According to DFT-PBEsol, Sc2YAlSi4O14 (space group C2) (remark: doubtful: the cell and its end members may not have kept one structure) has an energy of mixing from ScYSi2O7 and ScAlSi2O7 in the C2 structure of 24.02 meV/atom.

According to SevenNet-l3i5 (machine-learned potential), MgCdZn2O4 (space group Pm) has a formation energy of -1.61 eV per atom.

According to DFT-PBEsol, a neutral O vacancy (next to 1 Al, 1 Sc and 2 Y) in Y2ScAlO6 (space group R3) (40-atom supercell) has a calculated widest gap near the Fermi level of 2.784 eV and a calculated gap between filled and empty levels of 1.484 eV.

According to DFT-PBEsol, AuIn4 (space group C2/m) has a formation energy of -0.06 eV per atom.

At the DFT-PBEsol level, a (010) film of WMo2 (about 9 Å thick ({110} on the underlying cubic axes), with Ru for the outermost Mo) shows a mean distance to the nearest neighbour of 2.595 Å, a height between the outermost atoms of 6.691 Å and a distance from a replaced site to the nearest atom of the rest of the film of 2.568 Å.

According to PBEsol+D3(BJ), In2AlGa3N6 (space group Cm) has a volume of 12.4 Å³ per atom.

At the DFT-PBE level, a PtCuAl4(110) slab (space group Cmme) (4.4 Å thick film) shows a work function of 4.18 eV.

At the optB88-vdW level, neutral antisite Ti on the W sublattice in WTiO4 (space group P-421m) (vs. pure elements, 24 atoms/cell) (remark: doubtful: it includes the strain energy of another functional's geometry) shows a formation energy of -3.89 eV.

According to PET-OMat-S (machine-learned potential), La2In9Ga3 (space group Cm) has a transverse speed of sound in a polycrystal of 1.771 km/s and an elastic Debye temperature of 198.3 K.

According to r2SCAN+D3(BJ), the (111) surface of Ca2Si (space group Fm-3m) (8.3 Å film) has an electron affinity of 1.84 eV.

According to DFT-PBE, an AgCuIn4(100) slab (space group I422) (10.3 Å thick film) has a density of states within about 0.2 eV of the Fermi level of 0.499 states/eV per atom.

At the PBE+D3(BJ) level, a two-dimensional crystal of BiSb3Te6 (space group Pm) (1 ML) (remark: doubtful) shows a hole mass (harmonic mean over directions) of 0.271 m_e.

According to mBJ, InAlPAs (space group Pmm2) has a calculated widest gap near the Fermi level of 1.705 eV and a calculated gap between filled and empty levels of 1.705 eV.

According to DFT-r2SCAN, Sn incorporated on the Al sublattice (site 3 of 4) in Ga3Al4As4Sb3 (space group Cm) (1/12 substitution) (remark: doubtful) has a net spin moment of the cell of 0.250 μB and a largest spin moment on one atom of 0.040 μB.

At the DFT-PBE level, Pb substituting for Sc in a sheet of ScSbTe3 (1 in 4) (remark: doubtful) shows a work function of 5.31 eV.

At the SevenNet-0 (machine-learned potential) level, Co3Al8 (space group C2/m) shows a bulk modulus of 125 GPa.

At the DFT-r2SCAN level, VWCrN3 (space group P3m1) shows a lattice constant a of 2.788 Å and a lattice constant c of 8.051 Å.

At the HSE06@PBE level, an In2PAs(110) slab (space group I-42d) (4.2 Å thick film) shows an ionization potential of 5.58 eV.

According to DFT (LDA), the (10-10) surface of NiAs-type MgTe (space group P63/mmc) (18.3 Å film) has a surface energy of 0.58 J/m².

According to DFT-r2SCAN, Zr substituting for Ti in HfTiC (space group Cmmm) (1 in 8) has a density of states within about 0.4 eV of the Fermi level of 0.551 states/eV per atom.

According to DFT-PBE, a WSn2(0001) slab (space group P6222) (15.0 Å thick film) has a work function of 4.16 eV.

At the BLYP level, Si substituting for Sb in famatinite Cu3SbS4 (space group I-42m) (1 in 4) shows a density of states within about 0.4 eV of the Fermi level of 0.276 states/eV per atom.

According to DFT-r2SCAN, a wurtzite InP(11-20) slab (space group P63mc) (8.4 Å thick film) has a calculated smallest direct gap of 1.866 eV. In the lab, InP (P63mc) shows a band gap of 1.42 eV (nanostructure, 300 K, photoluminescence).

At the MS2 level, As substituting for Si (next to 3 Ge and 1 Si) in GeSi2 (space group P3m1) (1 in 16) shows a calculated widest gap near the Fermi level of 0.553 eV and a calculated gap between filled and empty levels of 0.000 eV.